GaN (P63mc), wurtzite structure, under a constant hydrostatic tension of 2 GPa by RPBE -> cell parameter a 3.259 Å, cell length c 5.308 Å
In-Gd co-doped wurtzite AlN with 4.17% In and 4.17% Gd on the cation sites, fully relaxed, single Al₄₄In₂Gd₂N₄₈ SQS by hybrid DFT (HSE06) (remark: not checked against measurements) -> a-axis lattice constant 3.155 Å, cell length c 5.032 Å
ReBe₂ intermetallic (P6₃/mmc, hexagonal) by DFT-PBEsol -> cell parameter a 4.3437 Å, cell length c 7.085 Å; vs lab value: a = 4.354, c = 7.101 Å (MgZn2 type)
a random bcc Mo0.5Ta0.5 alloy by DFT (r2SCAN) -> lattice parameter (a) 3.220 Å, average bond length between molybdenum atoms 2.763 Å, mean d(Mo-Ta) 2.783 Å, average bond length between tantalum atoms 2.828 Å
Ca+Hf co-substituted rocksalt AlN (cation-site fractions: 8.33% Ca, 8.33% Hf), fully relaxed, single Al₄₀Ca₄Hf₄N₄₈ SQS by DFT (r2SCAN) (remark: not checked against measurements) -> a-axis lattice constant 4.180 Å
hafnium carbide (HfC) (Fm-3m, cubic) by DFT (r2SCAN) -> cell parameter a 4.639 Å; vs lab value: a = 4.638 Å (fcc)
(001)-oriented TiO₂/SiO₂ superlattice in the rutile structure, 7/1 cation-plane stacking, stress-free, C2/m symmetry, parent rutile axes (a ≤ b) by DFT (LDA) (remark: not checked against measurements) -> a-axis lattice constant 4.505 Å, cell length b 4.505 Å, unit-cell dimension c 2.895 Å, V_f.u. 29.37 Å3, maximum lattice angle deviation from 90° 0.1 °
Zn-Si co-doped wurtzite Al₀.₇₅Sc₀.₂₅N with 8.33% Zn and 8.33% Si on the cation sites, fully relaxed, single Al₂₈Sc₁₂Si₄Zn₄N₄₈ SQS by DFT-PBEsol (remark: not checked against measurements) -> a-axis lattice constant 3.222 Å, cell length c 5.000 Å
dizirconium silicide (Zr₂Si) (I4/mcm, tetragonal) by DFT (r2SCAN) -> cell parameter a 6.6291 Å, cell length c 5.2977 Å; vs lab value: a = 6.568 Å (CuAl2 type)
wurtzite Al0.75Sc0.25N with Hf on 6.25% of the cation sites and compensating vacancies on 2.08% of the cation sites, stress-free, one quasi-random Al32Sc12Hf3N48 cell by DFT (r2SCAN) (remark: not checked against measurements) -> a-axis lattice constant 3.276 Å, cell length c 4.942 Å
La-substituted GaN in the layered hexagonal phase, kept flat, with La at 16.7% cation-site occupancy, fully relaxed, single Ga₄₀La₈N₄₈ SQS by DFT-PBEsol (remark: not checked against measurements) -> a-axis lattice constant 3.449 Å, cell length c 4.971 Å
Ruddlesden-Popper Sr2TiO4 with 2 La for Sr and 2 Al for Ti in 4 formula units, lowest arrangement found, stress-free, space group Pmma, the ideal Ruddlesden-Popper cell's axes a ≤ b by DFT-PBEsol (remark: not checked against measurements) -> a-axis lattice constant 3.795 Å, cell length b 3.795 Å, unit-cell dimension c 12.568 Å, V_f.u. 90.51 Å3, average inter-octahedral bond angle at the shared anions 172.9 °, maximum lattice angle deviation from 90° 0.1 °
layered hexagonal (held flat) AlN with Ca on 16.7% of the cation sites and Ti on 16.7% of the cation sites, stress-free, one quasi-random Al32Ca8Ti8N48 cell by DFT (r2SCAN) (remark: not checked against measurements) -> a-axis lattice constant 3.434 Å, cell length c 4.322 Å
NaTl-type LiIn by DFT (r2SCAN) (remark: the lattice has imaginary phonons at 295 K in one or more functionals) -> cell parameter a 6.828 Å; vs lab value: a = 6.79 Å (NaTl type, 300 K, neutron diffraction)
perovskite SrTiO3 with 1 Zr for Ti in 4 formula units, (110) film at +2% biaxial strain, space group P1, pseudocubic axes a ≤ b by DFT-PBEsol (remark: not checked against measurements; for one orientation of the dopants) -> a-axis lattice constant 3.953 Å, cell length b 3.961 Å, unit-cell dimension c 4.026 Å, V_f.u. 63.00 Å3, average inter-octahedral bond angle at the shared anions 165.9 °, maximum lattice angle deviation from 90° 2.0 °
rutile TiO2 with 2 La for Ti and 1 O vacancy in 8 formula units, lowest arrangement found, (101) film clamped to the lattice of SnO2, space group P1, the ideal rutile cell's axes by DFT-PBEsol (remark: not checked against measurements; the rutile cell is probably only metastable; the rutile cell is partly reconstructed; for one orientation of the dopants) -> a-axis lattice constant 5.046 Å, cell length b 4.811 Å, unit-cell dimension c 3.156 Å, V_f.u. 37.13 Å3, maximum lattice angle deviation from 90° 12.5 °
zinc-blende-type AlN alloyed with Zn and Hf at cation fractions of 4.17% and 4.17%, respectively, fully relaxed, single Al₄₄Zn₂Hf₂N₄₈ SQS by DFT-PBEsol (remark: not checked against measurements) -> a-axis lattice constant 4.408 Å
rutile TiO₂ with 1 Al_Ti and 1 H_i per 8-f.u. cell, (101) epilayer commensurately strained on RuO₂, most stable atomic arrangement identified, sp. gr. P1, crystallographic axes of ideal rutile by DFT (LDA) (remark: not checked against measurements; for one orientation of the dopants) -> a-axis lattice constant 4.637 Å, cell length b 4.357 Å, unit-cell dimension c 2.921 Å, V_f.u. 29.50 Å3, maximum lattice angle deviation from 90° 0.6 °
layered hexagonal (held flat) ZnO, clamped to the wurtzite phase's (0001) plane at 0% biaxial strain by DFT (r2SCAN) (remark: not checked against measurements) -> a-axis lattice constant 3.236 Å, cell length c 4.878 Å
rock salt ZnO with uncompensated vacancies on 6.25% of the O sites, unstrained Zn₄₈O₄₅ supercell by r2SCAN+rVV10 (remark: not checked against measurements; an electronic state is unsure) -> a-axis lattice constant 4.245 Å
Zn/O co-substituted wurtzite GaN (2.08% of cation sites Zn, 2.08% of anion sites O), fully relaxed, single Ga₄₇ZnN₄₇O SQS by DFT-PBEsol (remark: not checked against measurements) -> a-axis lattice constant 3.184 Å, cell length c 5.187 Å
B2 ScRu by DFT-PBEsol -> cell parameter a 3.167 Å; vs lab value: a = 3.203 Å (CsCl type)
a (111) superlattice of perovskite SrTiO3 and CaTiO3, 2 and 2 cation planes in turn, stress-free, space group P1, pseudocubic axes a ≤ b ≤ c by DFT-PBEsol (remark: not checked against measurements) -> a-axis lattice constant 3.841 Å, cell length b 3.854 Å, unit-cell dimension c 3.855 Å, V_f.u. 57.07 Å3, average inter-octahedral bond angle at the shared anions 160.8 °, maximum lattice angle deviation from 90° 0.2 °
polar orthorhombic (Pca21) ZrO2 with Ba on 6.25% of the cation sites and W on 6.25% of the cation sites, stress-free, one quasi-random Zr28Ba2W2O64 cell by hybrid DFT (HSE06) (remark: not checked against measurements; the polar phase is strongly distorted) -> a-axis lattice constant 5.352 Å, b-axis length 5.115 Å, cell length c 5.144 Å
Gd-substituted AlN in the layered hexagonal phase, kept flat, with Gd at 41.7% cation-site occupancy, fully relaxed, single Al₂₈Gd₂₀N₄₈ SQS by DFT (LDA) (remark: not checked against measurements) -> a-axis lattice constant 3.583 Å, cell length c 4.634 Å
lanthanum cobalt boride LaCo₂B₂ (I4/mmm, tetragonal) by DFT (r2SCAN) -> cell parameter a 3.581 Å, cell length c 10.285 Å; vs lab value: a = 3.611, c = 10.205 Å (300 K, synchrotron powder XRD)
zinc blende GaN with Ge on 12.5% of the cation sites and compensating vacancies on 4.17% of the cation sites, stress-free, one quasi-random Ga40Ge6N48 cell by DFT-PBEsol (remark: not checked against measurements) -> a-axis lattice constant 4.490 Å
Li (Im-3m) by DFT (r2SCAN) -> cell parameter a 3.479 Å; vs lab value: a = 3.511 Å (293 K, diffraction)
polar orthorhombic (Pca21) ZrO2 with La on 12.5% of the cation sites and compensating vacancies on 3.12% of the O sites, (111) film at 0% biaxial strain, one quasi-random Zr28La4O62 cell by DFT-PBEsol (remark: not checked against measurements; the polar phase is strongly distorted) -> a-axis lattice constant 5.254 Å, b-axis length 5.130 Å, cell length c 5.187 Å
LiIrAl₂ intermetallic (Fm-3m, cubic) by RPBE -> cell parameter a 6.080 Å; vs lab value: a = 6.006 Å (diffraction)
wurtzite ZnO doped with In (12.5% of cation sites), charge-compensated by cation vacancies (6.25% of cation sites), fully relaxed, single Zn₃₉In₆O₄₈ SQS by DFT (r2SCAN) (remark: not checked against measurements) -> a-axis lattice constant 3.295 Å, cell length c 5.154 Å
Sr-Sn co-doped wurtzite GaN with 12.5% Sr and 12.5% Sn on the cation sites, fully relaxed, single Ga₃₆Sr₆Sn₆N₄₈ SQS by hybrid DFT (HSE06) (remark: not checked against measurements) -> a-axis lattice constant 3.325 Å, cell length c 5.351 Å